First-principles data

Compound  Symmetry  System  Functional  Remark  Result  expt.
Sn2Si4C5Ge  Pm  -1.2% uniaxial strain along [100]  r2SCAN  -  longest Sn–neighbour distance in the first coordination sphere 2.439 angstrom; average Poisson strain 0.349 %  -
Ga2NAs  P3m1, #156  +2.4% biaxial strain in (0001), no Poisson relaxation  PBE  -  DOS within ~0.2 eV of E_F 0.138 states/eV per atom  -
ordered MgS0.2Se0.4Te0.4  Imm2, #44  -  r2SCAN  -  electron band mass 0.26 m_0  -
Y5Si3C  P63/mcm  +3.6% uniaxial strain along [1-100]  PBE  -  ΔE vs. the undeformed cell 10.49 meV/atom; axial stress under uniaxial loading (tensile positive) 4.349 GPa  -
indium aluminum zinc oxide InAlZnO4  R3m, #160  -  r2SCAN+D3(BJ)-ATM  -  ΔE_f -2.3 eV/atom  -
barium hafnium ruthenium oxide Ba2HfRuO6  P4/mmm, #123  -  PBEsol  not the ground state  total magnetic moment per atom 0.1 Bohr magnetons per atom  -
tantala  Cmmm, #65  +3% [100] uniaxial strain, lateral dimensions fixed  PBE  -  minimum optical phonon frequency ω_min at the Γ point (imaginary modes negative) -88.61 cm^-1; mean electronic dielectric constant ε_∞ 5.508; n_∞ (orientational average) 2.347  unstrained Ta2O5 (phase not stated): electronic permittivity 4.84 (from refractive index squared), refractive index 2.28 (at 400 nm)
Cu-Pd-Sn compound Cu2PdSn  P21/m, #11  (001)-plane biaxial strain: -1%  r2SCAN  -  DOS within ~0.2 eV of E_F 0.344 states/eV per atom; ΔE vs. the undeformed cell 1.550 meV/atom; mean in-plane stress (negative in compression) -1.663 GPa  -
VW3  Cmmm  -1% biaxial strain in the (001) plane  PET-MAD-S 1.6 (machine-learned potential)  -  average volume per atom 15 Å3/atom  -
D019 Ti3Ga  P63/mmc, #194  (0001)-plane biaxial strain: -1.5%  PET-OMat-S (machine-learned potential)  without LO-TO splitting  highest phonon wavenumber at q = 0 (without LO–TO splitting) 285 cm^-1  -
Pb3C2Ge  P3m1, #156  -  LAK  -  DOS within ~0.2 eV of E_F 0.225 states/eV per atom  -
trititanium aluminide  P63/mmc, #194  -  HSE06  -  calculated band gap 0.0 eV  band gap 0 eV (metallic, no gap)
MgAg2SnS4  I-4  -  r2SCAN  doubtful: it includes the strain energy of another functional's geometry  ΔE_f -0.7 eV/atom  -
hafnium tantalum carbide HfTa2C3  Cmcm, #63  -  PBEsol  -  average volume per atom 11 Å3/atom  -
Ru-Cu compound RuCu  Pm-3m, #221  pressurized to 12 GPa  PBE  -  average volume per atom 12 Å3/atom  -
TaNi3Cu3Ga  Pmmm  -1.6% uniaxial strain along [100]  PBE+SOC  -  calculated band gap 0.0 eV  -
hafnium germanate  Pmn21, #31  (001)-plane biaxial strain: +1.6%  PBEsol  -  average volume per atom 18 Å3/atom  unstrained HfGeO4 (I41/a): volume 10.34 Å³/atom (diffraction)
lead titanium zirconium oxide PbTi2ZrO6  R32, #155  -  PBEsol  -  DOS within ~0.2 eV of E_F 0.462 states/eV per atom; degree of spin polarisation around E_F 61.13 %; largest on-site spin moment 0.852 Bohr magnetons  -
ordered Rb0.5K0.5MgF3  Fm-3m, #225  -  PBEsol  -  ΔE_f -3.3 eV/atom  -
Ag2PNS4  Cm, #8  (001)-plane biaxial strain: +0.8%  PBE+D3(BJ)  -  DOS within ~0.2 eV of E_F 0.384 states/eV per atom; ΔE vs. the undeformed cell 0.068 meV/atom; mean in-plane stress (negative in compression) 0.173 GPa  -
potassium sodium iron chloride K3NaFeCl6  R-3m, #166  -  PBEsol  doubtful: the gap is so narrow that the bands may be crossed or inverted  calculated band gap 0.0 eV  -
ZnHfSi2O7  C2, #5  -  MACE-MPA-0 (machine-learned potential)  -  minimum optical phonon frequency ω_min at the Γ point (imaginary modes negative) -29.39 cm^-1  -
zirconium tin oxide ZrSnO4  Cmmm, #65  -  PBEsol  -  static ε_r 19  -
SnGe2O6  C2/c, #15  (001)-plane biaxial strain: -0.5%  PBEsol  -  average volume per atom 13 Å3/atom  -